Simulation summary

1. CaPd2InGa (P4/nmm): PET-OMat-S (machine-learned potential) wavenumber of the lowest-lying optical phonon at the Brillouin zone centre (negative if imaginary) 39.81 cm⁻¹
2. Cs2P2MnSe6 (P21/c): r2SCAN+rVV10 largest on-site spin moment 4.544 μ_B
3. MgVO3 (Cmcm), selenium replacing magnesium (Se(Mg)), 1 in every 8 substituted: HSE (remark: doubtful) computed maximum gap around the Fermi energy 1.274 eV
4. CaCu3Ge4O12 (Im-3): B3LYP modulus of rigidity (Hill average) 132.3 GPa, Young's modulus (Voigt–Reuss–Hill average) 329.9 GPa, C11 397.6 GPa, C12 127.2 GPa, C44 130.4 GPa, largest on-site spin moment 0.723 μ_B [experiment: ordered moment 1.1 μB (polycrystal, for Cu, 5 K, SQUID saturation magnetization per Cu)]
5. D019 Mg3Y (P63/mmc), aluminum replacing magnesium (AlMg), 1 in every 18 substituted: r²SCAN near-Fermi-level density of states (DOS, window half-width ≈ 0.4 eV) 0.660 states/eV per atom
6. KTlCu2Cl4 (I222), (010) surface, 14.7 Å film: r²SCAN IP 5.93 eV
7. MnAu8Cu2, slab model of the (110) surface, approximately 8 Å thick, indexed in the ordered unit cell, with Pd on the outermost Au sites: GGA-PBEsol (remark: doubtful) spin polarization near the Fermi level -12.03 %
8. YRu4P2 (P42/mnm), (001) surface, 5.6 Å film: HSE workfunction 4.40 eV
9. La6OsI10 (P-1), neutral La vacancy (site 2 of 3), 34-atom cell: HSE mean outward displacement of first-shell atoms from the defect site 0.141 Å, maximum change in position of a host atom 0.386 Å
10. V2Ru2Ga (Cmcm): PET-MAD-S 1.6 (machine-learned potential) wavenumber of the lowest-lying optical phonon at the Brillouin zone centre (negative if imaginary) 78.97 cm⁻¹
11. Ti5Ge3 (P-31m), gallium replacing germanium (GaGe), 1 in every 18 substituted: vdW-DF3-opt1 (remark: doubtful: it includes the strain energy of another functional's geometry) ΔE_sub 0.70 eV
12. ordered Mg0.375Cd0.625S0.75Se0.25 (Cm), neutral native magnesium interstitial (Mg(i)), 32-site supercell, all Δμ = 0 relative to the elemental phases: r²SCAN defect formation enthalpy ΔHf 1.70 eV
13. ordered Sr0.5Ca0.5IrSi (P4mm), neutral iridium-on-silicon antisite defect (IrSi) (site 2 of 2), calculated in a cell of 24 atoms: HSE near-Fermi-level density of states (DOS, window half-width ≈ 0.4 eV) 0.394 states/eV per atom
14. Co2ZnAl3 (P4/mmm): MVS net spin moment 0.20 μ_B/atom
15. Fe4NiPt5Cu2 (I4/mmm): EAM (force field) modulus of rigidity (Hill average) 38.92 GPa, Young's modulus (Voigt–Reuss–Hill average) 109.0 GPa, highest zone-center phonon frequency of the computed cell 262.3 cm⁻¹, mixing energy relative to Fe2Ni3Cu and Fe2Pt3Cu in the P4/mmm structure 2.356 meV/atom, Poisson's ratio νH in the Hill approximation 0.401, longitudinal wave velocity of the polycrystalline aggregate 3.902 km s⁻¹
16. Cs2SeF4Cl2 (I4/m), Br substituting for Cl, 1 in 8: PBE0 computed maximum gap around the Fermi energy 4.451 eV, computed HOMO-LUMO energy gap ΔEHL 4.451 eV
17. SnMoSe3Te (Pm): LDA V/N 23.8 Å³/atom
18. SnSi6CGe6 (Cm), bismuth replacing germanium (BiGe) (site 6 of 6), 1 in every 18 substituted: HSE ΔE_sub 1.24 eV
19. As3Se2 (R-3m): HSE06+D3(BJ) near-Fermi-level density of states (DOS, window half-width ≈ 0.4 eV) 0.334 states/eV per atom
20. K3AuSe2 (R-3c), neutral selenium-on-gold antisite defect (SeAu), calculated in a cell of 24 atoms: HSE (remark: doubtful: the run may have ended in a false, metastable or unconverged electronic or spin state) computed maximum gap around the Fermi energy 2.772 eV, computed HOMO-LUMO energy gap ΔEHL 0.000 eV, largest on-site spin moment 0.285 μ_B
21. UPt(001) slab (Cmcm), 4.0 Å slab: PBEsol+SOC computed Eg 0.00 eV [experiment: bulk UPt (phase not stated): band gap 0 eV (a metal, no gap)]
22. YBiO2I2 (P4mm), freestanding sheet, N = 3 layers: LDA (remark: doubtful) IP 6.35 eV
23. ZrSiP2 (Pm), Sn substituting for Si, 14.3% Sn: r2SCAN+SOC near-Fermi-level density of states (DOS, window half-width ≈ 0.4 eV) 0.074 states/eV per atom
24. NiCu6Al (P4/mmm): HSE near-Fermi-level density of states (DOS, window half-width ≈ 0.4 eV) 0.279 states/eV per atom
25. Ti5In3 (Cmmm), tin replacing indium (SnIn) (next to 4 In and 8 Ti), 1 in every 12 substituted: HSE12s near-Fermi-level density of states (DOS, window half-width ≈ 0.4 eV) 0.761 states/eV per atom
26. La2Os4GaCu3C2 (I4mm): r2SCAN+SOC near-Fermi-level density of states (DOS, window half-width ≈ 0.4 eV) 0.548 states/eV per atom
27. ordered Hf0.5Ti1.5Al (P-3m1): PET-MAD-S 1.6 (machine-learned potential) C44 63.50 GPa, Poisson's ratio νH in the Hill approximation 0.262
28. ordered In0.8Al0.2P0.4Sb0.6(010) slab (Imm2), 6.6 Å slab: HISS+SOC computed direct gap Eg,dir 1.018 eV
29. AgSbS(100) slab (Pnma), 6.2 Å slab: mBEEF (remark: doubtful: it includes the strain energy of another functional's geometry) γ_surf 0.18 J m⁻²
30. Tl2S2Te (Cmc21), (110) surface, 5.9 Å film: PET-MAD-S 1.6 (machine-learned potential) γ_surf 0.18 J m⁻²
31. Cu3Au2Sn (C2): HISS computed Eg 0.00 eV
32. TiGa2F8(010) slab (C2/m), 3.4 Å slab: HISS+SOC (remark: doubtful: it includes the strain energy of another functional's geometry) γ_surf 0.74 J m⁻²